Computed values

As measured, Rb2TiCl6 (Fm-3m) has a volume of 27.13 Å³/atom (diffraction). With MS-B86bl, we obtain for K2PtCl6-type rubidium hexachlorotitanate a volume of 32.7 Å³/atom.

With rev-vdW-DF2, we obtain for ordered Sr2AsCl0.5Br0.5 (P2/m) a hole mass (harmonic mean over directions) of 0.560 m_e.

Calculations on BaRh2Cu (R-3m) with DFT (r2SCAN) yield a formation energy of -0.13 eV/atom.

With DFT (r2SCAN), we obtain for ordered ZnS0.375Se0.625 (R3m) (remark: without LO-TO splitting) a highest zone-center phonon frequency of 331 cm-1.